Computed values

1. VTiSi4(110) [F222], 4.0 Å film: rMS-RPBEl density of states within about 0.2 eV of the Fermi energy 0.704 states/eV per atom
2. TiCuGeSi(100) [P4/nmm], 10.8 Å film: r2SCAN calculated VBM–CBM gap 0.00 eV
3. coesite (SiO2), point defect H_O (site 2 of 5), 1 in 16: r2SCAN calculated widest band gap in the vicinity of the Fermi level 3.599 eV, calculated HOMO-LUMO gap 1.468 eV [measured: undoped SiO2 (α-quartz, P3121): band gap 8.9 eV]
4. BiGaO3 [R-3]: r2SCAN volume per atom 15.5 Å³/atom
5. CaScSe2 [P4/mmm]: OFR2 (remark: doubtful: it includes the strain energy of another functional's geometry) formation enthalpy -1.86 eV/atom
6. Nb2V2CN3 [P3m1]: SevenNet-l3i5 (machine-learned potential) elastic stiffness constant C44 78.02 GPa, ν (Hill average) 0.357, longitudinal sound velocity vl (polycrystalline) 7.984 km/s, transverse sound velocity vt of the polycrystalline aggregate 3.766 km/s, Debye temperature (elastic) 583.8 K
7. A-site-ordered perovskite YMn3Al4O12: DD-RSH-CAM (remark: not the ground state) total magnetic moment per atom 0.60 μ_B/atom
8. tungsten diarsenide (WAs$_2$) [C2/m], substitutional bromine on the arsenic site (6-fold site), 12.5% Br: r2SCAN density of states within about 0.4 eV of the Fermi energy 0.418 states/eV per atom
9. HfMn4P2 [P42/mnm], (001) surface, 9.0 Å film: HSEsol density of states within about 0.2 eV of the Fermi energy 0.431 states/eV per atom
10. MnFe2Co(110) [Pmm2], 7.9 Å film: r2SCAN work function Φ 4.08 eV
11. CaRuAsF(100) [P4/nmm], 8.1 Å film: HSE06 calculated VBM–CBM gap 0.00 eV
12. FeAl2 [Fd-3m], neutral point defect Al_Fe, 24-atom cell, Al-rich: LAK (remark: doubtful: it includes the strain energy of another functional's geometry) formation energy E_f 0.26 eV
13. TiMo2Ge6 [C222], neutral point defect V_Mo, 36-atom cell, from the pure elements: r2SCAN+SOC (remark: doubtful: it includes the strain energy of another functional's geometry) formation energy E_f 1.83 eV
14. Rh2P2SeS [P21]: PBEsol formation enthalpy -0.75 eV/atom
15. Ir2CuZn5 [I4/mmm], Ru substituting for Ir, 1 in 8: HSE06 density of states within about 0.4 eV of the Fermi energy 0.266 states/eV per atom
16. Ag2WO4 [Pnnm], point defect Mg_Ag (site 3 of 4), 1 in 16: HSE06 (remark: doubtful: it relaxed to a cell whose proportions differ from the given one's by over 8%) calculated widest band gap in the vicinity of the Fermi level 3.024 eV, calculated HOMO-LUMO gap 0.000 eV [measured: undoped Ag2WO4 (Fd-3m): band gap 3.21 eV (powder, diffuse reflectance)]
17. MgCr6P4 [P-6m2], neutral point defect V_P (9-fold site), 33-atom cell, from the pure elements: PBEsol formation energy E_f 3.77 eV
18. Mo3WRh8 [Cm]: SevenNet-0 (machine-learned potential) maximum zone-centre phonon frequency ω_max of the modelled cell 212.2 1/cm, mixing energy relative to MoRh2 and WRh2 in the Cmcm structure 1.482 meV per atom
19. La2Ta2O5Se2 [I4/mmm]: HSE06 (remark: doubtful: it includes the strain energy of another functional's geometry) formation enthalpy -2.67 eV/atom
20. WPtNi(110) [I4mm], 3.8 Å film: vdW-DF-C09 (remark: doubtful: it includes the strain energy of another functional's geometry) surface energy γ 3.19 J/m^2
21. A15 V3Ge, point defect Re_V, 1 in 24: HSE06 density of states within about 0.4 eV of the Fermi energy 0.783 states/eV per atom
22. UPd2Al3 [P6/mmm, No. 191], neutral palladium-on-uranium antisite defect, 36-site supercell: HSE06 (remark: not the ground state) density of states within about 0.4 eV of the Fermi energy 0.385 states/eV per atom, spin polarization near the Fermi level 11.71 %, total spin moment per cell 14.09 μB, largest single-site spin moment (m_max) 2.529 μB
23. NbMoS2Se2 [Pmm2]: r2SCAN density of states within about 0.4 eV of the Fermi energy 0.481 states/eV per atom
24. CuAl2Se4 [I-42m], (101) surface, 14.3 Å film: PBEsol surface energy γ 0.63 J/m^2